Calculated properties

compound & symmetry & system & functional & remark & average volume per atom [Å^3/atom] & observed \\
\hline
Bi2GeO5 & Cmc21, no. 36 & [010] axis strained uniaxially by -1.2% & r2SCAN & - & 14.6 & unstrained Bi2GeO5 (Cmc21): volume 14.46 Å³/atom (diffraction) \\
As3Be2NSi2 & C2, no. 5 & - & SevenNet-l3i5 (machine-learned potential) & - & 15.9 & - \\
Al8Cu & I4/mmm, no. 139 & -1% biaxial strain parallel to (001) & PBEsol & - & 15.3 & - \\
Al5GeNi6 & Cmmm, no. 65 & - & PET-OMat-S (machine-learned potential) & - & 12.1 & - \\
Ag2Cu4Pt & Imm2 & - & PET-OMAD-S (machine-learned potential) & - & 13.5 & - \\
Cu2CoSn & R3m & at 2.5 GPa & CHGNet 0.3.0 (machine-learned potential) & - & 13.7 & - \\
Pb5S5SnTe & P3m1, no. 156 & -0.5% biaxial strain parallel to (0001) & rev-vdW-DF2 & - & 28.0 & - \\
Mg4Sn3 & Immm, no. 71 & - & PBEsol & - & 23.1 & - \\
Br2IPbRb & Cmc21, no. 36 & - & r2SCAN & - & 39.3 & - \\
AgAuK2Te2 & P-6m2, no. 187 & - & r²SCAN+D3(BJ)-ATM & - & 30.7 & - \\
epsilon-dititanium nitride & - & [001] axis strained uniaxially by -3% & HSE06 & - & 11.9 & unstrained Ti2N (P42/mnm): volume 12.37 Å³/atom (diffraction) \\
Y4SnTe4 & C2/m & -0.75% biaxial strain in the (100) plane & r2SCAN & - & 32.9 & - \\
C14H14N4O4 & P-1, no. 2 & external pressure of 1 GPa & r²SCAN+D3(BJ) & - & 8.6 & C14H14N4O4 (P-1) at ambient pressure: volume 9.93 Å³/atom (298 K, diffraction) \\
AlN4PZn2 & I-4, no. 82 & - & PBEsol & - & 10.4 & - \\
CrPt5 & P4/mmm, no. 123 & - & r2SCAN & doubtful & 15.0 & - \\
Zn2GaPN4 & I-4 & - & r2SCAN & - & 10.6 & - \\
elemental nitrogen (N) & Pa-3, no. 205 & - & vdW-DF2 & - & 18.1 & - \\
AgF6Na2Tl & R3, no. 146 & - & r2SCAN & - & 14.8 & - \\
titanium(IV) oxide-B & - & [100] axis strained uniaxially by +0.5% & r2SCAN & - & 12.0 & unstrained TiO2 (P42/mnm): volume 10.41 Å³/atom (diffraction) \\
Be3CdHg3S7 & R3m, no. 160 & - & PBEsol & - & 20.1 & - \\
Hf4Ir4Mo3WZr4 & P-43m, no. 215 & - & r²SCAN+SOC & - & 17.7 & - \\
Cd3SeTe2 & Immm, no. 71 & - & r2SCAN & - & 26.5 & - \\
In5GaN5As & Cm & - & PET-MAD-S 1.6 (machine-learned potential) & - & 16.5 & - \\
AsCCo2Cr4 & P-3m1, no. 164 & - & PBEsol & - & 10.8 & - \\
Hf4S5Se5Ti & P3m1, no. 156 & +1% biaxial strain parallel to (0001) & PET-MAD-S 1.6+D3(BJ) (machine-learned potential) & - & 23.4 & - \\
C7H8Se & P21 & - & rVV10 & - & 10.5 & - \\
cesium tribromocuprate(II) (CsCuBr3) & I4/mmm, no. 139 & [001] axis strained uniaxially by +2.4% & HSE06 & - & 33.7 & unstrained CsCuBr3 (C2221): volume 30.98 Å³/atom (diffraction) \\
Cl5Rb2Ti & P4/mmm, no. 123 & - & r2SCAN & - & 31.0 & - \\
Fe2Ge2LaTi & P-3m1, no. 164 & - & r2SCAN & - & 17.2 & - \\
Cu3Mo & Pmmn, no. 59 & - & r2SCAN & - & 12.6 & - \\
AuBe5-type Ni5U & - & - & r2SCAN & - & 12.5 & - \\
Lu2O5Sr3Te & P4/mmm, no. 123 & - & HSE06 & - & 19.0 & - \\